We ran DFT (PBE) on caesium chloride (Pm-3m, #221) (under biaxial strain of -1.5% in the (110) plane) and found that its lowest optical-branch frequency at the BZ center (negative for an imaginary mode) is 72.02 cm⁻¹ and its ε_∞ (isotropic average) is 2.782. As measured, unstrained CsCl (Pm-3m) has an electronic permittivity of 2.6 (square of refractive index). When RbAu4Tl6 (P-6m2) is calculated with PET-OMat-S (machine-learned potential), the V/N is 27.9 Å³ per atom. We ran DFT (PBE) on InBr (Cmcm) (remark: without LO-TO splitting) and found that its highest-frequency Γ mode without LO–TO splitting is 87 cm⁻¹. When Cd2HfTiO6 (R3, #146) is calculated with DFT (PBEsol), the V/N is 11.9 Å³ per atom. When InGaTe2 (P-6m2, #187) is calculated with PBE+D3(BJ), the elastic stiffness coefficient c44 is 9.62 GPa and the polycrystalline Poisson's ratio ν (Hill average) is 0.248. We ran PET-OMat-S (machine-learned potential) on Li2InCd (Fm-3m, #225) (2 GPa) and found that its V/N is 17.7 Å³ per atom. We ran RPBE on cubic Cs3Sb (Fm-3m) (+2.4% uniaxial strain along [110]) and found that its conduction-band effective mass is 0.21 m₀. When W3MoO12 (P4/mmm) (+2.25% shear strain between [100] and [001]) is calculated with DFT (PBEsol), the E(ε) − E(0) is 1.474 meV atom⁻¹ and the shear stress is 1.524 GPa. We ran HSE06 hybrid DFT on Pb2TiSnO6 (P4/mmm, #123) and found that its calculated minimum direct band gap is 3.001 eV. When SiGe (Cm, #8) is calculated with optB88-vdW, the calculated minimum direct band gap is 1.116 eV. We ran MACE-MPA-0+D3(BJ) (machine-learned potential) on KLaHf2O6 (P4/mmm) (remark: without LO-TO splitting) and found that its highest-frequency Γ mode without LO–TO splitting is 787 cm⁻¹. We ran r2SCAN meta-GGA on Pb2HfSnO6 (P4mm, #99) and found that its V/N is 13.9 Å³ per atom. When AgCuAl2 (P-6m2, #187) is calculated with DFT (PBEsol), the average DOS within approximately ±0.2 eV of the Fermi level is 0.266 states/eV per atom and the mean Fermi velocity ⟨v_F⟩ is 8.590 10⁵ m/s. We ran PBE0 on MgZnTe2 (R3m) and found that its calculated minimum direct band gap is 3.114 eV. We ran PBE+D3(BJ) on BiSbS2I2 (Pmn21) (+0.5% uniaxial strain along [100]) and found that its longest Bi–X distance (X = first-shell neighbor) is 2.772 angstrom and its mean transverse strain ε_trans is -0.189 %. We ran DFT (PBEsol) on L10 NiFe (P4/mmm, #123) and found that its average DOS within approximately ±0.2 eV of the Fermi level is 0.626 states/eV per atom, its mean Fermi velocity ⟨v_F⟩ is 4.536 10⁵ m/s, its spin polarisation in the vicinity of the Fermi level is -27.58 % and its maximum spin magnetic moment on a single atom is 2.530 μ_B. When NiFe (alloy, Fm-3m) is measured, the ordered moment is 2.6 μB (for Fe, neutron diffuse scattering). We ran PET-OMat-S+D3(BJ) (machine-learned potential) on ZrTiCo2P2 (P-4m2, #115) and found that its elastic stiffness coefficient c44 is 99.33 GPa, its polycrystalline Poisson's ratio ν (Hill average) is 0.265, its longitudinal sound speed in the polycrystalline material is 7.191 km s⁻¹, its speed of sound (shear waves, polycrystal) is 4.068 km s⁻¹ and its Debye characteristic temperature from elastic data is 559.2 K. We ran PET-OMAD-S (machine-learned potential) on LaAl2B (P6_222, #180) (-1% strain applied along the [11-20] axis) and found that its V/N is 18.1 Å³ per atom. We ran DFT (PBE) on H2TiWO6 (R3) (remark: doubtful: it includes the strain energy of another functional's geometry) and found that its E_form is -1.73 eV atom⁻¹. We ran SCAN on Sn3SSe2 (P-3m1, #164) (4.5 GPa) and found that its lowest optical-branch frequency at the BZ center (negative for an imaginary mode) is -41.64 cm⁻¹. When Sc3GaN4 (P4/mmm, #123) is calculated with HSEsol, the calculated band-gap energy is 1.23 eV. When MnFePt6 (P4/mmm) is calculated with PET-OMat-S (machine-learned potential), the E_form is -0.29 eV atom⁻¹. When In5Cl9 (R-3c) (-2.4% biaxial strain in the (0001) plane) is calculated with DFT (PBEsol), the strain along the (0001) plane normal is 1.587 %. We ran HSE06+D3(BJ) on HfZrO4 (P-421m) and found that its calculated band-gap energy is 5.48 eV. When alpha-caesium lead iodide (Pm-3m, #221) is calculated with RPBE, the polycrystalline Poisson's ratio ν (Hill average) is 0.293, the longitudinal sound speed in the polycrystalline material is 2.173 km s⁻¹, the speed of sound (shear waves, polycrystal) is 1.177 km s⁻¹ and the Debye characteristic temperature from elastic data is 101.9 K. We ran r2SCAN meta-GGA on La2TiCoO6 (Fm-3m) (at 4 GPa) and found that its V/N is 11.7 Å³ per atom. We ran SCAN on HfTiCN (R3m) and found that its calculated band-gap energy is 0.00 eV. When Ta4VC5 (I4/mmm, #139) (+1% strain applied along the [100] axis) is calculated with PET-OMAD-S (machine-learned potential), the V/N is 10.6 Å³ per atom. When Cu6SeTe5 (Cm, #8) is calculated with WC, the average DOS within approximately ±0.4 eV of the Fermi level is 0.384 states/eV per atom. We ran DFT-LDA on RuFe (Pm-3m, #221) (remark: without LO-TO splitting) and found that its highest-frequency Γ mode without LO–TO splitting is 187 cm⁻¹. When Mg2CdZnO4 (P4/mmm, #123) (6 GPa) is calculated with DFT (PBEsol), the ΔV/V_0 is -3.396 %. We ran PBE+D3(BJ) on MgZnO2 (P3m1, #156) and found that its calculated band-gap energy is 1.69 eV. Experimentally, Mg0.5Zn0.5O (alloy) has a band gap of 4.5 eV (film, metastable solid solution).